Computed values

A (111)-oriented surface of Ba₂PdGeSi₂ in Pmm2, #25 was studied in RPBE (remark: on the Si side of (111), O nearest to Ba, H to Si), where its dissociation barrier of adsorbed H₂O (RPBE) equals 0.18 eV and its DFT-RPBE transition state energy for dissociative chemisorption of H₂O equals -0.35 eV.
Within r²SCAN, Hf₂Pt₂AlSb in P4̄m2, #115 is found to have a ΔHf of -1.1 eV atom⁻¹.
Cs₃AuO in Pnma, #62 was studied in r²SCAN, where its computed band gap equals 0.3 eV.
Hf₂Si₃ in P2/m, #10 was studied in r²SCAN, where its ΔHf equals -0.5 eV atom⁻¹.
(As₄SeS₂)(As₄S₃)₂ in P1̄, #2 was studied in r2SCAN+D4, where its density equals 3.58 g/cm3 and its formation energy ΔEcp relative to the most competing phases equals 19 meV per atom.
Within GGA-PBEsol, ScTiTaOs₄Al in P4/mmm, #123 is found to have a compression modulus of 255 GPa.
Within r²SCAN, a (101)-oriented surface of ZnThN₂ in Pnma, #62 is found to have a CH₄ adsorption energy ΔE_ads in the molecular state from r2SCAN of -0.16 eV.
Within r2SCAN+U, rhombohedral LaFeO₃ is found to have a largest site-resolved magnetic moment of 3.92 Bohr magnetons, a saturation magnetisation μ_0M_s of 0.00 T and an energy of the lowest non-ferromagnetic order relative to the ferromagnetic state of -252 meV per magnetic atom. In the lab, LaFeO3 (Pnma) shows an ordered moment of 4.65 μB (for Fe, 43 K, neutron powder diffraction). In the lab, LaFeO3 (orthoferrite (perovskite), Pnma) shows a saturation magnetisation of 0.00829 T (298 K, weak net moment of canted antiferromagnet).